Calculated properties

Task: estimate the HSE06 result for ordered ZnS<sub>0.75</sub>Te<sub>0.25</sub> (space group Pmm2, orthorhombic).
Answer: computed band gap 2.36 eV

Task: estimate the PBEsol result for Y2AlN3 (space group Immm) (+2.4% biaxial strain in the (010) plane, other dimensions held) (remark: doubtful).
Answer: mean electronic relative permittivity 9.135 and long-wavelength refractive index (mean over directions) 3.022

Task: estimate the HSE06 result for CdGaAlSSe<sub>3</sub> (space group P1, triclinic) (+2% isotropic strain within the (001) plane).
Answer: computed band gap 2.83 eV

Q: What does r²SCAN give for CaLa<sub>2</sub>Cu (space group P4mm, tetragonal)?
A: The formation energy is -0.01 eV/atom.

Task: estimate the PBEsol result for CaYAg<sub>2</sub>Ge<sub>2</sub> (space group P-3m1, trigonal).
Answer: bulk modulus 67 GPa

Q: What does PBEsol give for rubidium hexafluorohafnate(IV) (space group Fm-3m, cubic)?
A: The volume is 18.8 Å³/atom.
Measurements on Rb2HfF6 (P-3m1) find a volume of 17.43 Å³/atom (diffraction).

Q: What does LDA give for Be4SeO3 (space group P-43m)?
A: The electron effective mass is 0.44 m_e.

Q: What does AM05 give for indium mononitride (space group P-6m2, hexagonal)?
A: The volume is 13.0 Å³/atom.
Experiment gives InN (P63mc) a volume of 15.39 Å³/atom (diffraction).

Q: What does r²SCAN give for Rb<sub>2</sub>AuCuSe<sub>2</sub> (space group C2/m, monoclinic)?
A: The shortest distance from Au to its first shell of neighbours is 2.465 Å and the longest distance from Au to its first shell of neighbours is 2.631 Å.

Task: estimate the r²SCAN result for GaGe<sub>2</sub>Bi (space group I-42d, tetragonal).
Answer: density of states within about 0.2 eV of the Fermi level 0.067 states/eV per atom

Task: estimate the r2SCAN+D3(BJ) result for PtZnSi<sub>4</sub>N<sub>4</sub> (space group P4<sub>2</sub>/mcm, tetragonal) (remark: without LO-TO splitting).
Answer: highest zone-center phonon 1349 cm-1

Q: What does PBEsol give for MgSc<sub>2</sub>Al (space group Fm-3m, cubic)?
A: The bulk modulus is 68 GPa.